AlBN2 in P-4m2 by PBEsol => unit cell dimension a 2.796 Å, c 4.126 Å, D_calc 3.389 g/cc, average nearest-neighbor distance 1.693 Å, average distance from N to its 4 nearest neighbors 1.743 Å
BLaNNi in P4/nmm, substitutional iron on the nickel site, 1 in every 8 substituted by r2SCAN => density of states within about 0.4 eV of the Fermi energy 0.369 states/eV per atom
ordered Hf0.75Ti0.25N in Pm-3m, neutral titanium-on-hafnium antisite, 32-atom cell, μi = μi(pure element) by PBE (remark: doubtful) => defect formation energy 0.1 eV
N3Ti2Zr in P-3m1, neutral zirconium vacancy, 24 atoms per supercell by rSCAN => density of states within about 0.4 eV of the Fermi energy 0.361 states/eV per atom
ordered Zr0.5Ti0.5O2 in Pmma, (100) facet, 7.8 Å thick film by r2SCAN => average nearest-neighbor distance 1.924 Å, film thickness measured between the outermost atomic centers 6.479 Å, smallest interatomic separation 1.787 Å
RbKAl2F8 in Cmmm, neutral F interstitial, 24-atom cell, from the pure elements by PBEsol => defect formation energy 1.1 eV
Lu2O7ScTa in Ama2 by WC (remark: doubtful: it includes the strain energy of another functional's geometry) => ΔH_mix relative to Lu3TaO7 (C2221) and Sc3TaO7 (C2221) -14.41 meV/atom
Hf2In2O7 in C2/m, (010) facet, 13.5 Å thick film by HSE06@PBE => conduction band minimum below the vacuum level 4.0 eV
Al2Ru in I4/mmm, (100) facet, 7.9 Å thick film by PBEsol => theoretical VBM–CBM gap 0.0 eV; vs lab value: bulk Al2Ru (Fddd): band gap 0.3 eV (polycrystal, 95% dense, Arrhenius fit of resistivity above 500 K)
zinc silicon nitride (ZnSiN2) in R3m, substitutional boron on the silicon site, B doping level: 25% by PBE => theoretical largest gap near EF 1.323 eV, theoretical energy gap between occupied and unoccupied states 0.000 eV
lanthanum monoselenide (LaSe), (001)-oriented slab, thickness of about 9 Å, with substitution of the outermost La by Gd by PW91 => highest spin magnetic moment among all atomic sites 6.751 μB
ordered Cd0.75Zn0.25S in P3m1, substitutional antimony on the zinc site, at a (0001) biaxial strain of -2.4% (ordered structure's axes), site fraction 1/4 by LDA (remark: doubtful) => net magnetic moment of the simulation cell (spin only) 0.221 μB, highest spin magnetic moment among all atomic sites 0.060 μB
ordered MgS0.8Te0.2 in R-3m by PBEsol (remark: doubtful: the gap is so narrow that the bands may be crossed or inverted) => theoretical VBM–CBM gap 0.1 eV
Na3VO4 in I-42m by PBE0+D3(BJ) => theoretical largest gap near EF 6.359 eV, theoretical energy gap between occupied and unoccupied states 6.359 eV
NP3Ta2Ti2 in I4/mmm by SevenNet-0 (machine-learned potential) => formation energy per atom -1.0 eV atom⁻¹
N5Sc3Y2 in C2/m, (100) facet, 14.2 Å thick film by PBEsol => theoretical smallest direct gap 0.331 eV